DFT results

With DFT-r2SCAN, we obtain for Mn2Fe5Pt (No. 99) (remark: doubtful: the cell isn't fully relaxed) a volume per atom of 12.5 Å3/atom.
Calculations on InGa5P2As4 (Pm) (-1.2% biaxial strain in the (001) plane) with DFT-PBEsol yield a volume per atom of 22.2 Å3/atom.
Calculations on L21 CrNi2Al with DFT-r2SCAN yield a magnetic moment of 1.05 Bohr magnetons per atom.
With SevenNet-0 (machine-learned potential), we obtain for Bi2CF2 (P-3m1) a volume per atom of 17.8 Å3/atom.
Calculations on LaPtIn4Ga2 (No. 123) with r2SCAN-L yield a density of electronic states g(E) within roughly 0.2 eV on either side of the Fermi level of 0.300 states/eV per atom.
Calculations on C2H6Cd (No. 14) (external pressure of 0.5 GPa) with HSE06+D3 yield a volume per atom of 10.2 Å3/atom. When C2H6Cd (P21/c) at ambient pressure is measured, the volume is 11.16 Å³/atom (150 K, diffraction).
With DFT-r2SCAN, we obtain for YAlGeO5 (No. 55) (+3% isotropic strain within the (010) plane) a first-shell Y bond distance (max.) of 2.618 Å and a strain along the (010) plane normal of -1.991 %.
With DD-RSH-CAM+SOC, we obtain for monoclinic WO3 (No. 14) (+1.5% isotropic strain within the (010) plane) a calculated lowest direct band-gap energy E_dir of 3.213 eV. Experimentally, unstrained WO3 (P21/c) has a smallest direct gap of 3.5 eV (direct optical gap, photoelectrochemical).
With HSE03, we obtain for CaIrP (No. 26) a volume per atom of 19.4 Å3/atom.
Calculations on RbKS5 (No. 8) with DFT-PBEsol yield a volume per atom of 29.6 Å3/atom.
Calculations on V5RhSi2 (No. 115) with DFT-r2SCAN yield a volume per atom of 12.8 Å3/atom.
Calculations on RaSrCaFeSe6 (No. 216) with DFT-r2SCAN yield a volume per atom of 27.8 Å3/atom.
Calculations on MgCd3Zn6S10 (No. 6) with OFR2 yield a calculated bandgap energy of 1.65 eV.
Calculations on InGa3S4 (No. 160) (external pressure of 2 GPa) with rev-vdW-DF2 yield a volume per atom of 21.8 Å3/atom.
Calculations on C6H18AlCl3N2 (No. 62) with optB88-vdW (remark: doubtful) yield a directional harmonic mean hole mass ⟨1/m_h*⟩⁻¹ of 3.128 m0.
With MACE-MPA-0 (machine-learned potential), we obtain for SiO2 (No. 9) a volume per atom of 15.8 Å3/atom. Experimentally, it has a volume of 14.65 Å³/atom (diffraction).
Calculations on NTe (No. 63) (P21/c symmetry prior to optimization) with DFT-HSE06 yield a calculated bandgap energy of 0.00 eV.
With MS1, we obtain for CuAuSn (No. 139) (uniaxial [100] strain of +2.4%) a density of electronic states g(E) within roughly 0.2 eV on either side of the Fermi level of 0.295 states/eV per atom.
Calculations on BeCu2I4 (No. 121) with DFT-HSE06 yield a formation enthalpy of -0.58 eV atom⁻¹.
With DFT (LDA), we obtain for Ni2Pd4Cu3Al3 (No. 156) a density of electronic states g(E) within roughly 0.4 eV on either side of the Fermi level of 0.518 states/eV per atom.
Calculations on Gd6CoTe2 (P-62m) (-2% uniaxial strain along [0001]) with MACE-MPA-0 (machine-learned potential) yield a strain energy E_s of 2.512 meV per atom and a uniaxial stress (+ tensile, − compressive) of -1.502 GPa.
Calculations on C18H18Br2N2O2 (No. 2) (external pressure of 2 GPa) with HSE06+D3(BJ) yield a volume per atom of 9.0 Å3/atom. Experiment gives C18H18Br2N2O2 (P-1) at ambient pressure a volume of 10.70 Å³/atom (296 K, diffraction).
Calculations on A15 Mo3Ge with LDA (VWN) (remark: doubtful) yield a density of electronic states g(E) within roughly 0.2 eV on either side of the Fermi level of 0.439 states/eV per atom.
With DFT-PBEsol, we obtain for rock-salt InSe (external pressure of 1.5 GPa) a volume per atom of 23.8 Å3/atom.